Computed values

Task: estimate the HSE06 result for rocksalt scandium mononitride (Fm-3m).
Answer: calculated minimum direct band gap 1.996 eV
As measured, it has a smallest direct gap of 2.1 eV (rock-salt).

Q: What does PBE give for ordered Hg<sub>0.5</sub>Zn<sub>0.5</sub>S<sub>0.75</sub>Se<sub>0.25</sub> (P3m1)?
A: The calculated energy band gap is 0.00 eV.

Q: What does LDA give for ordered Hg<sub>0.5</sub>Cd<sub>0.5</sub>Se<sub>0.5</sub>Te<sub>0.5</sub> (P3m1) (remark: without LO-TO splitting)?
A: The highest phonon wavenumber at q = 0 (without LO–TO splitting) is 181 cm-1.

Q: What does LDA give for silver indium diselenide (AgInSe<sub>2</sub>) (I4/mcm)?
A: The atomic volume is 21.5 Å^3/atom.
Experimentally, AgInSe2 (I-42d) has a volume of 27.00 Å³/atom (diffraction).

Q: What does r2SCAN give for zirconium germanate (ZrGeO<sub>4</sub>) (I-4m2)?
A: The electron effective mass m* is 0.60 m0.

Q: What does PBE give for Co<sub>2</sub>NiRuSi<sub>4</sub> (R-3m) (-3.6% uniaxial deformation along [11-20], cell otherwise fixed)?
A: The average DOS within approximately ±0.2 eV of the Fermi level is 0.372 states/eV per atom, the total energy per atom referenced to zero strain is 15.29 meV atom⁻¹ and the σ (uniaxial, tension positive) is -12.31 GPa.

Q: What does B3LYP give for In<sub>5</sub>N<sub>6</sub>Sc (Pmm2)?
A: The calculated energy band gap is 1.47 eV.

Task: estimate the PBEsol result for Cl<sub>3</sub>CuNa<sub>2</sub> (P-3m1) (external pressure of 6 GPa).
Answer: a 3.677 angstrom, cell length c 8.859 angstrom, calculated density 3.456 g/cm3, average distance from each atom to its closest neighbor 2.559 angstrom, minimum first-shell coordination distance d<sub>min</sub> of Cu 2.476 angstrom and maximum distance from Cu to its first-shell neighbors 2.476 angstrom